Simulation summary

TlSiO<sub>3</sub> in P-31m, trigonal by PBEsol+D3(BJ) → formation energy -1.54 eV atom⁻¹
TiAu3In2 in P4/mmm by PBEsol → formation energy -0.25 eV atom⁻¹
CaZn<sub>2</sub>Al<sub>2</sub> in I4/mmm, tetragonal by HSE06 (remark: doubtful: it includes the strain energy of another functional's geometry) → formation energy -0.28 eV atom⁻¹
AgCu in Pm-3m, cubic by HSE06 → formation energy 0.09 eV atom⁻¹
Y<sub>2</sub>CuAgSe<sub>4</sub> in Cm, monoclinic by PBEsol → formation energy -1.21 eV atom⁻¹
Ca2AlTaO6 in R-3 by PBEsol → formation energy -3.15 eV atom⁻¹
Mg<sub>2</sub>Sc<sub>3</sub>Ag in P4/mmm, tetragonal by HSE06 → formation energy -0.13 eV atom⁻¹
K<sub>2</sub>TiRuF<sub>6</sub> in Fm-3m, cubic by PBEsol (remark: doubtful) → formation energy -2.28 eV atom⁻¹
Zr<sub>2</sub>AgAl in I4/mmm, tetragonal by PBEsol → formation energy -0.27 eV atom⁻¹
1T-SnSe2 in P-3m1 by SG4 (remark: doubtful: it includes the strain energy of another functional's geometry) → formation energy -0.38 eV atom⁻¹; vs measured: formation enthalpy -120 kJ/mol (298 K, thermochemical tables)
barium magnesium fluoride in Cmcm, orthorhombic by r2SCAN+D3(BJ) (remark: doubtful: it includes the strain energy of another functional's geometry) → formation energy -4.04 eV atom⁻¹
Rb<sub>2</sub>ZnH<sub>4</sub> in I4/mmm, tetragonal by rSCAN (remark: doubtful: it includes the strain energy of another functional's geometry) → formation energy -0.16 eV atom⁻¹
Hf<sub>3</sub>NbN<sub>4</sub> in Pmm2, orthorhombic by PBEsol → formation energy -1.44 eV atom⁻¹
ordered Hg<sub>0.25</sub>Mg<sub>0.75</sub>Te<sub>0.75</sub>Se<sub>0.25</sub> in Pm, monoclinic by LDA → formation energy -0.72 eV atom⁻¹
AlSc2In in Cmcm by PBEsol → formation energy -0.45 eV atom⁻¹
CuGaSiSe<sub>4</sub> in I-4, tetragonal by PBEsol → formation energy -0.44 eV atom⁻¹